Calculated properties

Y2ScGaN4 (space group R-3m) by PBEsol → bulk modulus 187 GPa
PtS (space group No. 131), +1% [001] uniaxial strain by GW (G0W0 from PBEsol) → calculated min. direct gap 1.303 eV; vs experiment: unstrained PtS (P42/mmc): band gap = 1.4 eV (powder, diffuse reflectance)
rock-salt NaCl (space group Fm-3m), -1.5% biaxial strain in the (001) plane by LDA → wavenumber of the lowest-lying optical phonon at the Brillouin zone centre (negative if imaginary) 185.0 cm⁻¹
α-Sn (space group No. 227) by r2SCAN → average volume per atom 35 Å³ per atom; vs experiment: volume = 34.19 Å³/atom (diffraction)